We ran PBE on ordered Ge₀.₇₅Si₀.₂₅O₂ [C2/m, No. 12] and found that its theoretical lowest direct bandgap is 1.887 eV.
We ran HSE06@PBE on Sn₂GeSiO₈ [P2/m, No. 10] (+2.25% (001) biaxial strain, out-of-plane dimension fixed) and found that its theoretical lowest direct bandgap is 2.330 eV.
We ran PBE on YF₃ (yttrium(III) fluoride) [Fm3̄m, No. 225] and found that its theoretical lowest direct bandgap is 6.094 eV.
When Bi₄Ti₃O₁₂ (BIT) [C2/m, No. 12] (under an applied pressure of 12 GPa) is calculated with HSEsol, the theoretical lowest direct bandgap is 3.666 eV.
We ran GW (G0W0@PBE) on ordered Sc₀.₅In₀.₅N [P4/mmm, No. 123] (under uniaxial strain of -0.5% in the [110] direction) and found that its theoretical lowest direct bandgap is 1.248 eV.
When MoWS₂Se₂ [Pm, No. 6] is calculated with GFN1-xTB (tight binding), the theoretical lowest direct bandgap is 1.218 eV. In experiments on MoWS2Se2 (alloy, P63/mmc), the optical gap is 1.74 eV (nanostructure, UV-Vis absorbance).
When Ga₂InBN₄ [P3m1, No. 156] is calculated with PW91, the theoretical lowest direct bandgap is 0.884 eV.
We ran GW (G0W0@PBEsol) on K₃As (tripotassium arsenide) [Fm3̄m, No. 225] (+2% equibiaxial strain in (110)) and found that its theoretical lowest direct bandgap is 1.142 eV.
When cubic perovskite strontium titanium trioxide (+2.4% equibiaxial strain in (001)) is calculated with HSE06, the theoretical lowest direct bandgap is 3.446 eV. Measurements on unstrained SrTiO3 (Pm-3m) find a smallest direct gap of 3.74 eV (photoelectrolysis quantum efficiency).
We ran r2SCAN on Ti₂CaBaO₆ [Pmm2, No. 25] (under uniaxial strain of +3% in the [010] direction) and found that its theoretical lowest direct bandgap is 2.605 eV.
When SnPbSTe [R3m, No. 160] (+1.2% equibiaxial strain in (0001)) is calculated with HSE06@PBE, the theoretical lowest direct bandgap is 0.224 eV.
We ran GW (G0W0@PBEsol) on BeSO4 [I-4] (-3% uniaxial strain along [110]) and found that its theoretical lowest direct bandgap is 10.59 eV.
We ran HSE06@PBE on CdZnSSe [P3m1] and found that its theoretical lowest direct bandgap is 2.013 eV. In the lab, Cd0.5Zn0.5S0.5Se0.5 (wurtzite, P63mc) shows a band gap of 2.45 eV (film, 300 K, optical transmission).
When GaCuSiO₄ [Cc, No. 9] (+1.5% equibiaxial strain in (001)) is calculated with HSE06+D4, the theoretical lowest direct bandgap is 2.244 eV.
When cubic LaAlO₃ [Pm3̄m, No. 221] (under uniaxial strain of +2% in the [110] direction) is calculated with r2SCAN+D3(BJ)-ATM+SOC, the theoretical lowest direct bandgap is 3.885 eV. In the lab, unstrained LaAlO3 (R-3c) shows a band gap of 5.6 eV (single crystal, optical measurement).
When Ge4Se3Te [Pm] is calculated with HSE06@PBE, the theoretical lowest direct bandgap is 1.204 eV.
When cubic BaTiO3 [Pm-3m] (+1% biaxial strain in the (001) plane) is calculated with GW (G0W0@PBE), the theoretical lowest direct bandgap is 3.098 eV. In experiments on unstrained BaTiO3 (Pm-3m), the band gap is 3.41 eV (thermal gap from high-temperature equilibrium conductivity (above 600 C), conductivity minimum vs PO2).
When Sn₂Ge₃SiN₈ [Pm, No. 6] (+2% equibiaxial strain in (001)) is calculated with PBE0@PBE, the theoretical lowest direct bandgap is 3.050 eV.
When a 2D form of In₄TeSeS₂ (in-plane uniaxial ε = -1%, ⊥ shortest lattice translation) is calculated with HSE06@PBE, the theoretical lowest direct bandgap is 2.156 eV.
We ran HSE06@PBE on β-sodium metagallate and found that its theoretical lowest direct bandgap is 4.629 eV.
When PbSi₅N₈ [Pm, No. 6] is calculated with HSE06@PBE, the theoretical lowest direct bandgap is 2.922 eV.
We ran HSE06 on a 2D form of GaSBr (keeping the CrSBr lattice) and found that its theoretical lowest direct bandgap is 2.144 eV.
We ran HSE06@PBE on NbTaLi₂Se₆ [R3, No. 146] and found that its theoretical lowest direct bandgap is 1.723 eV.
When ilmenite cadmium metatitanate [R3̄, No. 148] (+2% equibiaxial strain in (0001)) is calculated with HSE06, the theoretical lowest direct bandgap is 4.697 eV. Experimentally, CdTiO3 (R-3) has a band gap of 3.98 eV (film, 125.07 nm, UV-Vis transmission).